CAM-B3LYP predicts that Se substituting for O (2-fold site) in ZnWO4 in P2/c (1 in 16) (remark: doubtful: it relaxed to a cell whose proportions differ from the given one's by over 8%) has a calculated widest gap near the Fermi level of 6.560 eV and a calculated gap between filled and empty levels of 6.560 eV. DFT (r2SCAN) predicts that FeAsP in P2/m has a volume of 13.8 Å³/atom. DFT (PBEsol) predicts that N2ScTi2 in Immm has a calculated band gap of 0.00 eV. DFT (PBEsol) predicts that a slab model of the (100) surface of CePd2Si2 (t ≈ 8 Å, outermost Ce atoms replaced with Sr) (remark: doubtful) has a density of states within about 0.2 eV of the Fermi level of 1.030 states/eV per atom and a spin polarisation near the Fermi level of 26.04 %. DFT (r2SCAN) gives nickel incorporated on the rhodium sublattice (Ni_Rh) in NaRhSe2 in R-3m (site fraction 1/7) a net spin moment of the cell of 0.999 μB and a largest spin moment on one atom of 0.938 μB. BLYP gives Hf5N4 in I4/m (remark: doubtful: it includes the strain energy of another functional's geometry) a formation energy of -1.66 eV/atom. r2SCAN+rVV10 predicts that PbFCl-type FIPb has a volume of 26.3 Å³/atom. Experiment gives it a volume of 26.33 Å³/atom (293 K, diffraction). r2SCAN+rVV10 gives CoTa2Se6 in C2/m a calculated band gap of 0.00 eV.